DFT results

Compound & Space group & Case & Theory & Remark & Result & measured \\
\hline
ScGe₂BiSe₅ & P3m1 & -1% equibiaxial strain in (0001) & rev-vdW-DF2 & - & a-axis lattice constant 3.866 Å; length of lattice vector c 17.29 Å; density 5.891 g/cm3; average nearest-neighbor distance ⟨d_NN⟩ 2.687 Å; smallest first-neighbour distance of bismuth 2.832 Å; largest Bi–ligand distance in the first coordination shell 3.156 Å & - \\
ordered In₀.₅Ga₀.₅N & P4̄m2 & uniaxial strain ∥ [001]: +1.5% & PBEsol & - & a-axis lattice constant 3.318 Å; length of lattice vector c 4.855 Å; density 6.604 g/cm3; average nearest-neighbor distance ⟨d_NN⟩ 2.016 Å; smallest first-neighbour distance of gallium 1.974 Å; largest Ga–ligand distance in the first coordination shell 1.974 Å & - \\
BiSbSeTe₂ & R3m & - & PBE+D3(BJ) & - & a-axis lattice constant 4.244 Å; length of lattice vector c 29.53 Å; density 7.193 g/cm3; average nearest-neighbor distance ⟨d_NN⟩ 3.016 Å & - \\
Si₅C₃Ge₂ & Imm2 & at 1.5 gigapascals & LDA & - & a-axis lattice constant 3.086 Å; cell parameter along the b axis 3.585 Å; length of lattice vector c 25.35 Å; density 3.809 g/cm3; average nearest-neighbor distance ⟨d_NN⟩ 2.001 Å; smallest first-neighbour distance of carbon 1.845 Å & - \\
MnFePdNi & P4mm & - & PBEsol & - & a-axis lattice constant 2.670 Å; length of lattice vector c 7.001 Å; density 9.179 g/cm3; average nearest-neighbor distance ⟨d_NN⟩ 2.522 Å & - \\
ordered LiTa₀.₅Nb₀.₅O₃ & R3 & at 3 gigapascals & PBEsol & - & a-axis lattice constant 5.094 Å; length of lattice vector c 13.71 Å; density 6.203 g/cm3; average nearest-neighbor distance ⟨d_NN⟩ 1.922 Å; smallest first-neighbour distance of tantalum 1.905 Å; largest Ta–ligand distance in the first coordination shell 2.070 Å & - \\
MoFeP & Pnma & - & PBE & - & a-axis lattice constant 5.897 Å; cell parameter along the b axis 3.668 Å; length of lattice vector c 6.719 Å & - \\
In₂CO & P4/mmm & +1% equibiaxial strain in (001) & PBE & - & a-axis lattice constant 3.473 Å; length of lattice vector c 4.615 Å; density 7.684 g/cm3; average nearest-neighbor distance ⟨d_NN⟩ 2.307 Å; smallest first-neighbour distance of carbon 2.307 Å; largest C–ligand distance in the first coordination shell 2.456 Å & - \\
ordered Hf₀.₂₅Ti₀.₇₅O₂ & C2/m & - & PBE & - & a-axis lattice constant 9.386 Å; cell parameter along the b axis 6.092 Å; length of lattice vector c 4.712 Å; density 5.548 g/cm3; average nearest-neighbor distance ⟨d_NN⟩ 1.977 Å; β (conventional cell) 90.41 deg & - \\
CaLaPd₄Ge₄ & C2/m & uniaxial strain ∥ [010]: -1.5% & PBEsol & - & a-axis lattice constant 11.01 Å; cell parameter along the b axis 4.271 Å; length of lattice vector c 8.660 Å; density 7.953 g/cm3; average nearest-neighbor distance ⟨d_NN⟩ 2.626 Å; smallest first-neighbour distance of germanium 2.460 Å & - \\
Cr₅Te₈ & P3̄m1 & at 1 gigapascals & PBE & - & a-axis lattice constant 7.877 Å; length of lattice vector c 5.934 Å; density 6.671 g/cm3; average nearest-neighbor distance ⟨d_NN⟩ 2.714 Å; smallest first-neighbour distance of chromium 2.709 Å; largest Cr–ligand distance in the first coordination shell 2.967 Å & - \\
Ba₂FeAl₆O₁₂ & R3̄ & - & PBE+U & - & a-axis lattice constant 8.263 Å; length of lattice vector c 16.02 Å & - \\
ScInAlGaO6 & R3 & -1.5% biaxial strain in the (0001) plane & PBEsol & - & a-axis lattice constant 5.046 Å; length of lattice vector c 14.10 Å; density 5.646 g/cm3; average nearest-neighbor distance ⟨d_NN⟩ 1.938 Å; smallest first-neighbour distance of gallium 1.941 Å; largest Ga–ligand distance in the first coordination shell 2.054 Å & - \\
ordered In₀.₂₅Ga₀.₂₅Al₀.₅N & P3m1 & uniaxial strain ∥ [0001]: +1% & PBE & - & a-axis lattice constant 3.244 Å; length of lattice vector c 10.77 Å; density 4.981 g/cm3; average nearest-neighbor distance ⟨d_NN⟩ 1.949 Å; smallest first-neighbour distance of gallium 1.984 Å; largest Ga–ligand distance in the first coordination shell 1.990 Å & - \\
ordered Si₀.₅Sn₀.₅ & Fmmm & -2.4% equibiaxial strain in (010) & PBEsol & - & a-axis lattice constant 4.032 Å; cell parameter along the b axis 10.17 Å; length of lattice vector c 10.73 Å; density 4.433 g/cm3; average nearest-neighbor distance ⟨d_NN⟩ 2.488 Å; smallest first-neighbour distance of tin 2.599 Å & - \\
Fe3Ni5Zn2 & P4/mmm & +1.5% biaxial strain in the (001) plane & PBE & - & a-axis lattice constant 2.619 Å; length of lattice vector c 17.16 Å; density 8.352 g/cm3; average nearest-neighbor distance ⟨d_NN⟩ 2.511 Å; smallest first-neighbour distance of iron 2.495 Å; largest Fe–ligand distance in the first coordination shell 2.619 Å & - \\
MgCu₂TiO₄ & P6̄m2 & - & PBE & - & a-axis lattice constant 3.536 Å; length of lattice vector c 8.577 Å; density 4.706 g/cm3; average nearest-neighbor distance ⟨d_NN⟩ 2.016 Å & - \\
ordered MgGe₀.₅Si₀.₅N₂ & P2₁ & +1% equibiaxial strain in (010) & PBEsol & - & a-axis lattice constant 5.444 Å; cell parameter along the b axis 5.040 Å; length of lattice vector c 6.616 Å; density 3.757 g/cm3; average nearest-neighbor distance ⟨d_NN⟩ 1.861 Å; smallest first-neighbour distance of silicon 1.751 Å & - \\
lanthanum manganite & Pnma & +0.8% equibiaxial strain in (001) & r2SCAN & - & a-axis lattice constant 5.582 Å; cell parameter along the b axis 7.902 Å; length of lattice vector c 5.498 Å; density 6.624 g/cm3; average nearest-neighbor distance ⟨d_NN⟩ 2.078 Å; smallest first-neighbour distance of lanthanum 2.419 Å & LaMnO3 (orthorhombic perovskite, Pnma): a = 5.539 Å (powder, a, setting, neutron PDF refinement, on the paper's own axes); unstrained LaMnO3 (Pnma): density = 6.57 g/cm³ \\
ordered Na₀.₅Li₀.₅S & P3m1 & +0.75% equibiaxial strain in (0001) & PBEsol & - & a-axis lattice constant 4.256 Å; length of lattice vector c 9.807 Å; density 2.030 g/cm3; average nearest-neighbor distance ⟨d_NN⟩ 2.454 Å; smallest first-neighbour distance of lithium 2.668 Å; largest Li–ligand distance in the first coordination shell 2.766 Å & - \\
WVSe₄ & P6̄m2 & uniaxial strain ∥ [11̄00]: -2.25% & PBE+D3(BJ) & - & a-axis lattice constant 3.234 Å; length of lattice vector c 12.60 Å; density 7.904 g/cm3; average nearest-neighbor distance ⟨d_NN⟩ 2.491 Å; smallest first-neighbour distance of selenium 2.462 Å; largest Se–ligand distance in the first coordination shell 2.537 Å & - \\
fct iron platinum & - & +0.5% equibiaxial strain in (001) & PBEsol & - & a-axis lattice constant 2.699 Å; length of lattice vector c 3.698 Å; density 15.47 g/cm3; average nearest-neighbor distance ⟨d_NN⟩ 2.657 Å; smallest first-neighbour distance of platinum 2.657 Å; largest Pt–ligand distance in the first coordination shell 2.699 Å & unstrained FePt (P4/mmm): a = 2.724, c = 3.72 Å (X-ray diffraction); unstrained FePt (tetraferroplatinum, P4/mmm): density = 15.07 g/cm³ \\
LaAsO4 & I41/amd & at 4 GPa & LDA & - & a-axis lattice constant 7.225 Å; length of lattice vector c 6.476 Å; density 5.458 g/cm3; average nearest-neighbor distance ⟨d_NN⟩ 1.807 Å; relative volume variation -2.850 % & - \\
AlB₃N₄ & Imm2 & at 1.5 gigapascals & r2SCAN+D3(BJ) & - & a-axis lattice constant 2.628 Å; cell parameter along the b axis 12.35 Å; length of lattice vector c 4.688 Å; density 2.520 g/cm3; average nearest-neighbor distance ⟨d_NN⟩ 1.494 Å; smallest first-neighbour distance of aluminum 1.652 Å & - \\
In₂Al₂BAs₅ & Cm & - & PBEsol & - & a-axis lattice constant 20.85 Å; cell parameter along the b axis 3.966 Å; length of lattice vector c 5.695 Å; density 4.905 g/cm3; average nearest-neighbor distance ⟨d_NN⟩ 2.346 Å; β (conventional cell) 105.8 deg & - \\
TbEu₂Co₃Pb & Cmcm & - & PBE+U & - & a-axis lattice constant 4.298 Å; cell parameter along the b axis 11.17 Å; length of lattice vector c 13.55 Å & - \\
Na₅Fe₂Cr₅O₁₂ & C2 & - & PBE+U & - & a-axis lattice constant 5.505 Å; cell parameter along the b axis 9.235 Å; length of lattice vector c 10.17 Å; β (conventional cell) 99.50 deg & - \\
kesterite CZTS & - & +2% equibiaxial strain in (001) & r2SCAN & - & a-axis lattice constant 5.521 Å; length of lattice vector c 10.55 Å; density 4.538 g/cm3; average nearest-neighbor distance ⟨d_NN⟩ 2.335 Å; smallest first-neighbour distance of tin 2.446 Å; largest Sn–ligand distance in the first coordination shell 2.446 Å & unstrained Cu2ZnSnS4 (I-4): a = 5.411, c = 10.831 Å (powder, XRD); unstrained Cu2ZnSnS4 (tetragonal, I-4): density = 4.61 g/cm³ \\
Ni₃Sn₃Sb & Cm & +1.5% equibiaxial strain in (100) & PBE & - & a-axis lattice constant 12.16 Å; cell parameter along the b axis 4.153 Å; length of lattice vector c 5.403 Å; density 8.280 g/cm3; average nearest-neighbor distance ⟨d_NN⟩ 2.633 Å; smallest first-neighbour distance of tin 2.564 Å & - \\
ordered Cd₀.₆Zn₀.₄O & R3̄m & uniaxial strain ∥ [0001]: +2% & PBE & - & a-axis lattice constant 3.216 Å; length of lattice vector c 40.92 Å; density 7.447 g/cm3; average nearest-neighbor distance ⟨d_NN⟩ 2.271 Å; smallest first-neighbour distance of cadmium 2.361 Å; largest Cd–ligand distance in the first coordination shell 2.379 Å & - \\
GaFeO₃ & R32 & - & PBE & not the ground state & a-axis lattice constant 5.109 Å; length of lattice vector c 13.75 Å; density 5.564 g/cm3; average nearest-neighbor distance ⟨d_NN⟩ 1.967 Å; smallest first-neighbour distance of gallium 1.955 Å; largest Ga–ligand distance in the first coordination shell 2.114 Å & GaFeO3 (phase not stated): density = 5.53 g/cm³ (Ga(2-x)Fe(x)O3 with x about 1, orthorhombic) \\
Te2As2S & C2/m & +1.2% biaxial strain in the (100) plane & PBE+D3(BJ) & - & a-axis lattice constant 13.27 Å; cell parameter along the b axis 3.913 Å; length of lattice vector c 9.752 Å; density 5.791 g/cm3; average nearest-neighbor distance ⟨d_NN⟩ 2.631 Å; smallest first-neighbour distance of tellurium 2.701 Å & - \\